At the r2SCAN+rVV10 level, monoclinic Cu2O7Sr4(10-3) surface (space group P21/c, monoclinic) shows a γ_surf of 1.2 J m-2.
At the r2SCANh level, triclinic LiO9P3Pb (space group P-1, triclinic) shows a calculated smallest direct gap of 6.26 eV, a bandgap calculated with spin–orbit coupling (SOC) of 5.53 eV, a crystal density of 4.23 g cm⁻³ and a signed distance to the hull of all other phases (positive above) of 2 meV/atom.
According to DFT-HSE06, chalcopyrite magnesium silicon arsenide (temperature: 300) has a κ_ph at 300 K along the most thermally conductive direction, from the BTE at the HSE06 level of 20.07 W/(m K), an isotopically pure mean κ_L at 300 K (HSE06, BTE) of 20.25 W/(m K), a four-phonon scattering rate normalized to the total rate for heat-carrying phonons at 300 K (BTE at the HSE06 level) of 10.5 %, a phonon mean free path at 50% cumulative lattice thermal conductivity at 300 K (BTE, HSE06) of 228.6 nm, a 300 K lattice thermal conductivity (LTC) along a from the Peierls–Boltzmann equation using HSE06 of 20.07 W/(m K) and a κ_L along b at 300 K (BTE, HSE06) of 20.07 W/(m K).
At the r2SCAN+U level, γ-iron oxyhydroxide (space group Cmc21, orthorhombic) shows a volume per atom of 9 A^3/atom. Experimentally, it has a volume of 9.31 Å³/atom (diffraction).
According to r2SCAN+U, triclinic Cu2V2O7 (copper pyrovanadate) (space group P-1, triclinic) has a volume per atom of 12 A^3/atom. In the lab, Cu2V2O7 (P-1) shows a volume of 12.24 Å³/atom (diffraction).
At the r2SCAN with the coupling to phonons level, rhombohedral N3Y4 (space group R-3m, rhombohedral) shows a r2SCAN electronic specific heat coefficient γ, including any spin-orbit correction of 4.18 mJ/(mol K²).
At the r2SCAN, at 300 K with vibrations level, orthorhombic calcium hafnate shows a r2SCAN volume at 300 K including vibrational effects of 12.83 A^3/atom.
At the r2SCAN, for the best-conducting or the mean polarisation level, trigonal BiHgP (space group P3m1, trigonal) (remark: above a zero of ε1 at 1.13 eV that is too damped to count) shows an E_pl of the lowest plasmon mode (best-conducting or average polarization) of 11.82 eV.
At the fully quasi-harmonic phonons in HSE06 (with r2SCAN's k-mesh correction) level, orthorhombic Al3O7SmSr (space group Cmm2, orthorhombic) shows a directionally averaged coefficient of linear thermal expansion at 300 K from HSE06 within the full quasiharmonic approximation of 7.2 10⁻⁶/K.
According to DFT-HSE06, CsLiZnS2 (space group I-4m2) has an enthalpy of formation of -1.3 eV/atom.
At the DFT-r2SCAN level, hexagonal GaS3Sc4(10-12) surface (space group P63/mmc, hexagonal) shows a γ_surf of 0.9 J m-2.
At the a calculation of effective masses (r2SCAN on HSE06's structure, without spin-orbit coupling) level, rhombohedral Ga4HgSb4Te (space group R3m, rhombohedral) shows an energy separation between the highest and second-highest valence bands at the VBM k-point of 0.00 eV.
According to DFT-r2SCAN, monoclinic Li4Ni3O16Te2Ti3 (space group Cm, monoclinic) has a magnetic moment per atom of 0.0 μB/atom.
At the r2SCAN+rVV10 level, B2 AuSc shows a magnetic moment per atom of 0.0 μB/atom.
According to rev-vdW-DF2, monoclinic ordered AgTe0.5S1.5 (space group Cc, monoclinic) has an enthalpy of formation of 0.0 eV/atom.
According to DFT-r2SCAN, Hf2ZrSb (space group Cmcm) (no spin) has a volume per atom of 22 A^3/atom.
At the DFT-r2SCAN level, the (201) surface plane of tetragonal BaTe3 (barium tritelluride) (space group P-421m, tetragonal) (remark: perhaps lowered by a distortion) shows a γ_surf of 0.3 J m-2.
At the r2SCAN+rVV10 level, tetragonal AgAlSe4Zn2 (space group I-42m, tetragonal) shows a crystal density of 5.17 g cm⁻³, a signed distance to the hull of all other phases (positive above) of 10 meV/atom and an E_coh of 3.39 eV/atom.
According to DFT-PBEsol, Lu2Se (space group P63/mmc) (remark: the magnetic order is undecided) has a site magnetic moment (max.) of 0.14 μB, a net magnetization of 0.14 T and an absolute value of the spin polarization at E_F of 17 %.
At the DFT-r2SCAN level, cubic Ca2NH (calcium nitride hydride) (space group Fd-3m, cubic) shows a bulk modulus of 59 GPa.
At the DFT-HSE06 level, rhombohedral B2GeO6Sr (space group R-3, rhombohedral) shows a volume per atom of 11 A^3/atom.
According to r2SCAN+U with the gap of HSE06, with independent particles, O3-NaCrO2 (space group R-3m) has an imaginary refractive index k of the film at 248 nm of 0.02 and an index of refraction of the film at 248 nm of 2.37.
At the r2SCANh level, ilmenite-type lithium niobate shows a calculated energy band gap of 5.3 eV. Experiment gives LiNbO3 (R3c) an optical gap of 3.8 eV (single crystal, onset of fundamental absorption, approximate).
According to HISS, trigonal CaO8Zn7 (space group P3m1, trigonal) has a band gap calculated with HISS of 3.70 eV.
At the r2SCAN+rVV10 level, Cd2SnSiAs4 (space group I-4) shows a crystal density of 5.41 g cm⁻³, a signed distance to the hull of all other phases (positive above) of 2 meV/atom and an E_coh of 3.08 eV/atom.
According to phonons at Γ and the response to a field (r2SCAN+rVV10), orthorhombic Li2MgS4Si (space group Pmn21, orthorhombic) has a total (electronic + ionic) dielectric constant passed to AMSET of 6.3 and an effective PO phonon energy ħω_PO of 54 meV.
According to DFT-r2SCAN, cubic AcAs (space group Fm-3m, cubic) has a G-modulus of 41 GPa and a tensile modulus of 101 GPa.
At the DFT-r2SCAN level, CaCuSeF (space group P4/nmm) shows a r2SCAN electronic dielectric constant of 5.61.
According to DFT-r2SCAN, tetragonal BeHg4S5 (space group I-4, tetragonal) has a bulk modulus of 65 GPa.
According to Boltzmann equation in r2SCAN+rVV10, rhombohedral PbTeY2 (space group R-3m, rhombohedral) (temperature: 300) has a r2SCAN BTE mode-averaged phonon linewidth normalized by frequency at 300 K of 0.70 % and an off-diagonal share of the lattice thermal conductivity at 300 K from r2SCAN Boltzmann transport of 0.86 %.
At the LDA against the same mixture relaxed again level, Pb2CrO5 (space group C2/m) (compare: mixture) shows a ΔE_LDA vs. competing-phase mixture of -298 meV/atom.
According to r2SCAN with independent particles and r2SCAN's gap, at long wavelengths, β-magnesium molybdate (gap: own, wavelength: 589, thickness: 500) has an independent-particle refractive index in the long-wavelength limit of 2.03 and an IPA birefringence Δn(0) in the static limit of 0.039. When MgMoO4 (C2/m) is measured, the refractive index is 1.82 (powder, at 589 nm, least principal value, grain immersion in white light).